Computed values

GFN1-xTB (tight binding) predicts that Si$_7$C (space group #38) (-3% biaxial strain in the (010) plane) has a volume of 18.3 Å³/atom.
PET-MAD-S 1.6 (machine-learned potential) gives triclinic Mg$_2$V$_2$O$_7$ (-1% biaxial strain in the (010) plane) a volume of 12.0 Å³/atom. When unstrained Mg2V2O7 (P-1) is measured, the volume is 12.13 Å³/atom (diffraction).
PBEsol predicts that W5Mo (space group Cmmm) has a volume of 15.6 Å³/atom.
HSE06 predicts that CsK3S2 (space group P-4m2) has a volume of 37.2 Å³/atom.
HSE06 gives CdB$_2$SiO$_6$ (space group #148) a volume of 9.1 Å³/atom.
r²SCAN predicts that PtAu$_2$ (space group #164) has a volume of 16.7 Å³/atom.
r²SCAN+SOC gives Ti$_2$RhCuAl$_2$ (space group #187) a volume of 14.6 Å³/atom.
r²SCAN+D4 predicts that C$_5$N$_4$ (space group #161) (at 1 GPa) has a volume of 13.1 Å³/atom.
SevenNet-0 (machine-learned potential) gives Mg$_3$CdIn$_2$Bi$_2$ (space group #69) a volume of 26.1 Å³/atom.
PBEsol gives MgZn2O3 (space group I-4m2) (-1% biaxial strain in the (001) plane) a volume of 11.8 Å³/atom.
PBEsol gives Mg$_2$SiO$_4$ (space group #164) (+0.5% biaxial strain in the (0001) plane) a volume of 10.5 Å³/atom. Experimentally, unstrained Mg2SiO4 (Pnma) has a volume of 10.34 Å³/atom (diffraction).
HSE12s predicts that Sn$_2$Si$_5$C (space group #35) has a volume of 20.2 Å³/atom.